Simulation summary

* KGaO2 (I-42d): HSE06 hybrid DFT V/N 15.3 Å3/atom; vs experiment: KGaO2 (Pbca): volume 15.07 Å³/atom (diffraction)